First-principles data

formula & symmetry & case & functional & remark & theoretical E$_g$ [eV] & experimental value \\
\hline
Ca$_5$VO$_6$ & C2/m & under uniaxial strain of +2% in the [010] direction & vdW-DF-C09 & not the ground state & 0.58 & - \\
La$_6$InAgZn$_4$ & I4/mmm & - & HSE & - & 0.00 & - \\
ZnCdAt4 & P2221 & +3.6% shear strain between [010] and [001] & HSEsol & - & 2.56 & - \\
ZrTa$_5$Pt$_2$ & P$\bar{4}$m2 & - & HSE & - & 0.00 & - \\
La2GaSi2 & P4/mbm & - & HSE & - & 0.00 & - \\
Rb$_3$Cr$_3$Se$_5$S & Cm & - & DFT-LDA & - & 0.76 & - \\
MgTaCo$_2$ & P4/mmm & biaxially strained by +1.6% in the (001) plane & GGA-PBEsol & - & 0.00 & - \\
SrCaMgBiSb & Cmc2$_1$ & - & DFT-LDA & - & 0.32 & - \\
K2TaNbO6 & Imm2 & -2% biaxial strain in the (010) plane & r²SCAN & doubtful: the cell's symmetry or starting geometry may have kept it from a lower structure & 2.28 & unstrained KTa0.5Nb0.5O3 (alloy): band gap = 3.6 eV \\
Cd$_3$HgSb$_4$As$_2$P$_2$ & Cm & - & GGA-PBEsol & - & 0.00 & - \\
zinc blende BeSe & - & biaxially strained by +1% in the (001) plane & WC & - & 3.70 & unstrained BeSe (F-43m): band gap = 4.2 eV \\
ZrAgInSn & Pmmm & - & r²SCAN & - & 0.00 & - \\
Rb$_2$LaBiS$_4$ & P2/m & at a pressure of 4 GPa & GGA-PBEsol & - & 2.00 & - \\
Ca$_3$STe$_2$ & I4/mmm & - & SCAN+rVV10 & - & 1.94 & - \\
alpha-Zn$_2$V$_2$O$_7$ & - & biaxially strained by +2% in the (001) plane & HSE & - & 4.11 & - \\
Ca$_2$Ga$_2$O$_5$ & Ima2 & - & GGA-PBEsol & - & 2.35 & - \\
Ga$_3$Al$_2$N$_5$ & Imm2 & - & DD-PBE0 & - & 4.22 & Al0.4Ga0.6N (alloy, wurtzite, P63mc): band gap = 4.22 eV (film, 295 K, optical transmission) \\
Pd9InSb2 & P-3m1 & - & r2SCAN+SOC & - & 0.00 & - \\
RbC$_2$N$_2$Br & C2/m & - & WC & - & 5.37 & - \\
LaScZn2 & Fm-3m & - & PBEsol+SOC & - & 0.00 & - \\
PtNi$_3$Se$_6$ & R3 & - & PBEsol+SOC & - & 0.00 & - \\
NaAcSbH & P$\bar{6}$m2 & under uniaxial strain of -1% in the [0001] direction & DSH+SOC & - & 1.13 & - \\
Cs2CaI4 & I4/mmm & -0.8% biaxial strain in the (001) plane & HSE & - & 4.82 & - \\
K$_2$HfH$_6$ & P$\bar{6}$2m & biaxially strained by +0.5% in the (0001) plane & N12-SX & - & 4.99 & - \\
AuRhF$_4$ & Cmmm & - & PBEsol0 & - & 2.37 & - \\
YAgO$_2$ & P2/m & - & HSE & - & 2.71 & - \\
NbTi$_2$MoB$_4$ & Amm2 & at the lattice parameters of NbW$_2$MoB$_4$ & r²SCAN & - & 0.00 & - \\
CsPbBr3 & I4/mcm & +0.8% biaxial strain in the (110) plane & HSE & - & 2.52 & - \\
Ba2In2O5 & Ima2 & +2.4% uniaxial strain along [100] & vdW-DF3-opt2 & - & 0.76 & Ba2In2O5 (Ima2): optical gap = 2.94 eV (at an unstated temperature, by diffuse reflectance spectroscopy, on a polycrystal) \\
LiK$_2$BiBr$_6$ & R3 & - & WC & - & 3.06 & - \\
PbTi$_2$O$_5$ & Pmmn & - & GGA-PBEsol & - & 2.37 & - \\
CrAuS₂ & R-3m, no. 166 & - & HSE & - & 1.90 & - \\